HSE06 predicts that TlYO3 in R3c has a volume per atom of 14.4 Å^3/atom.
r²SCANh gives Al15C8SbS8 in P1, no. 1 (spin-paired calculation) a volume per atom of 15.5 Å^3/atom.
Measurements on PdS2 (Pbca) find a volume of 18.99 Å³/atom (diffraction). optB86b-vdW predicts that orthorhombic PdS2 in Pbca has a volume per atom of 19.1 Å^3/atom.
r²SCAN+rVV10 gives Y7In3N2 in Cmmm, no. 65 a volume per atom of 22.9 Å^3/atom.
r2SCAN gives TbCuZn2 in Cmcm, no. 63 a volume per atom of 17.2 Å^3/atom.
r2SCAN predicts that Zr16O in P-3m1 (no spin) has a volume per atom of 22.3 Å^3/atom.
r2SCAN predicts that CaHf15Ti16Al16 in P-3m1, no. 164 has a volume per atom of 18.3 Å^3/atom.
r²SCAN+U predicts that NaLiMn2Fe4(PO4)6 in P1 has a volume per atom of 11.5 Å^3/atom.
r2SCAN gives ordered AgGaSe0.5S1.5 in C2, no. 5 a volume per atom of 22.3 Å^3/atom.
r2SCAN predicts that Hf2ZrIrN in Cmcm, no. 63 has a volume per atom of 16.5 Å^3/atom.
r²SCAN+rVV10 predicts that MgBe2As2 in P-3m1, no. 164 has a volume per atom of 15.8 Å^3/atom.
When Ca2CoSi2O7 (P-421m) is measured, the volume is 12.89 Å³/atom (297 K, diffraction). r2SCAN predicts that Co-åkermanite (Ca2CoSi2O7) has a volume per atom of 12.7 Å^3/atom.
HSE06 predicts that SrGa2Te2Se2 in Fddd, no. 70 has a volume per atom of 30.4 Å^3/atom.
When Ca2PbO4 (Pbam) is measured, the volume is 13.73 Å³/atom (diffraction). HSE06 predicts that Ca2PbO4 in Pbam, no. 55 has a volume per atom of 13.8 Å^3/atom.
In experiments on CsAlO2 (Fd-3m), the volume is 16.60 Å³/atom (diffraction). HSE06+D3 gives CsAlO2 in Fd-3m, no. 227 a volume per atom of 16.4 Å^3/atom.
r2SCAN predicts that La2ReO5 in I4/m, no. 87 has a volume per atom of 15.1 Å^3/atom.
HSE06 gives Ca2MnTaO6 in P2_1/m, no. 11 a volume per atom of 11.8 Å^3/atom.
r2SCAN predicts that MgZnGa in Pnma, no. 62 has a volume per atom of 17.4 Å^3/atom.
r²SCAN+rVV10 predicts that KNd2NbO6 in C2/m has a volume per atom of 15.0 Å^3/atom.
In the lab, LiTa3O8 (C2/c) shows a volume of 11.41 Å³/atom (diffraction). r2SCAN predicts that L-LiTa3O8 has a volume per atom of 11.4 Å^3/atom.
LDA predicts that Pt2NiSn in I4/mmm, no. 139 has a volume per atom of 14.6 Å^3/atom.
In experiments on LuAu2In (Fm-3m), the volume is 19.84 Å³/atom (diffraction). r2SCAN gives LuAu2In in Fm-3m, no. 225 a volume per atom of 20.2 Å^3/atom.
In the lab, Ag3BiO3 (I41) shows a volume of 15.83 Å³/atom (diffraction). r2SCAN predicts that Ag3BiO3 in I4_1, no. 80 has a volume per atom of 16.0 Å^3/atom.
As measured, CuGaS2 (I-42d) has a volume of 18.75 Å³/atom (diffraction). r2SCAN predicts that chalcopyrite CuGaS2 has a volume per atom of 18.6 Å^3/atom.